First-principles data

| Compound | Space group | Theory | Result | measured |
|---|---|---|---|---|
| PrRu₂SiC | Cmcm, no. 63 | phonons alone in r2SCAN, at 300 K | mean free path of electrons at 300 K in r2SCAN, with any correction for spin-orbit coupling 5.0 nm; phonon-limited resistivity at 300 K 37.57 μΩ cm | - |
| LiGdTe₂ | R-3m, no. 166 | r2SCAN meta-GGA | formation energy -1.51 eV per atom | - |
| (110) In₂TeSe₄ surface | I4/m, no. 87 | r2SCAN+rVV10 | ionization potential 5.59 eV | - |
| 2H-TaS₂ | P6₃/mmc, no. 194 | optB86b-vdW | volume 19.1 Å³ per atom | volume 19.18 Å³/atom (diffraction) |